Simulation summary

At the r2SCAN+rVV10, corrected for spin-orbit coupling level, RbY(TeO3)2 in Pnma shows a formation energy from the elements of -2.1 eV atom⁻¹.

At the RPA level, Ca3WO6 in P21/c (on the r2SCAN structure) shows a formation energy from the elements of -3.0 eV atom⁻¹. Measurements on it find a formation enthalpy of -2933 kJ/mol, or -3.0399 eV/atom (298 K).

According to MS2, galena (PbS) in Fm-3m has a formation energy from the elements of -0.5 eV atom⁻¹. Experiment gives PbS (Fm-3m) a formation enthalpy of -99 kJ/mol, or -0.513 eV/atom (298 K).

According to HSEsol, YAl2 in Fd-3m has a formation energy from the elements of -0.6 eV atom⁻¹. Experimentally, it has a formation enthalpy of -151 kJ/mol, or -0.523 eV/atom (298 K).

According to B3LYP, antifluorite Mg2Sn in Fm-3m has a formation energy from the elements of -0.3 eV atom⁻¹. Experiment gives Mg2Sn (Fm-3m) a formation enthalpy of -76.57 kJ/mol.

According to PBE0, Rb2ZrF6 in P-3m1 has a formation energy from the elements of -3.6 eV atom⁻¹.

At the vdW-DF2 level, Th7Rh3 in P63mc shows a formation energy from the elements of -0.7 eV atom⁻¹. When it is measured, the formation enthalpy is -757.3 kJ/mol (hexagonal, 298 K).

According to BEEF-vdW, CsCl-type TmAu in Pm-3m has a formation energy from the elements of -0.9 eV atom⁻¹.

At the rVV10 level, blythite (Mn5Si3O12) shows a formation energy from the elements of -2.1 eV atom⁻¹.

At the revTPSS level, perite (PbBiO2Cl) shows a formation energy from the elements of -1.3 eV atom⁻¹.

According to rev-vdW-DF2, Sr2Si5N8 in Pmn21 has a formation energy from the elements of -1.3 eV atom⁻¹.

At the revPBE level, Cs2AgBiBr6 in Fm-3m shows a formation energy from the elements of -1.1 eV atom⁻¹.

At the HSE06+D3 level, vacancy-ordered double perovskite Rb2SnBr6 in Fm-3m shows a formation energy from the elements of -1.4 eV atom⁻¹.

At the r2SCAN+D4 level, Ca3Al2Si3O12 in Ia-3d shows a formation energy from the elements of -3.4 eV atom⁻¹. Experimentally, it has a formation enthalpy of -6643.1 kJ/mol (garnet (grossular), 298.15 K).

According to SCAN, orthorhombic Ag2CrO4 has a formation energy from the elements of -1.2 eV atom⁻¹. As measured, it has a formation enthalpy of -731.74 kJ/mol, or -1.0834 eV/atom (298 K).

At the SCAN level, Ba5Ta4O15 in P-3m1 shows a formation energy from the elements of -3.3 eV atom⁻¹.

At the MACE-MPA-0 (a learned potential that was trained on PBE), at its own relaxed structure and not DFT's level, C15 LaRu2 shows a formation energy from the elements of -0.1 eV atom⁻¹.

According to r2SCAN+D3, SbO2 in Pna21 has a formation energy from the elements of -1.5 eV atom⁻¹. In experiments on it, the formation enthalpy is -214 kcal/mol for Sb2O4 (orthorhombic, 298 K).

At the LAK level, rock-salt EuTe shows a formation energy from the elements of -1.8 eV atom⁻¹. In experiments on it, the formation enthalpy is -389.9 kJ/mol, or -2.021 eV/atom (rock-salt, 298 K).

According to revPBE, crocoite (PbCrO4) (remark: it relaxed far from the starting structure) has a formation energy from the elements of -1.6 eV atom⁻¹. Experimentally, it has a formation enthalpy of -930.9 kJ/mol (298.15 K).

According to r2SCAN+U, CaCuP2O7 in P21/c has a formation energy from the elements of -2.5 eV atom⁻¹.

At the BLYP level, cubic perovskite KNiF3 shows a formation energy from the elements of -2.3 eV atom⁻¹.

According to MS2, Cs2AgVS4 in Fddd has a formation energy from the elements of -1.1 eV atom⁻¹.

At the BLYP level, Tl2Te3 in Cc (remark: it relaxed far from the starting structure) shows a formation energy from the elements of -0.2 eV atom⁻¹. In the lab, Tl2Te3 (C2/c) shows a formation enthalpy of -90.2 kJ/mol (at 298 K, by electromotive force measurements).